Simulation summary

* AgGaSe2 (P42/m), on the lattice of AgAlSe2: DFT-r2SCAN computed E_gap 2.30 eV [lab value: unstrained AgGaSe2 (I-42d): band gap 1.77 eV (optical transmission edge)]
* hafnium manganese arsenide Hf6MnAs2 (P-62m): DFT-HSE06 computed E_gap 0.00 eV
* β-lithium orthophosphate, -1% uniaxial deformation along [100]: GW (G0W0 from PBEsol) computed E_gap 8.94 eV [lab value: unstrained Li3PO4 (Pnma): optical gap 8.16 eV (single crystal, 293 K, optical absorption edge at K = 100 cm-1)]
* sodium bisulfide (P4/nmm): r2SCAN+D3(BJ) computed E_gap 3.77 eV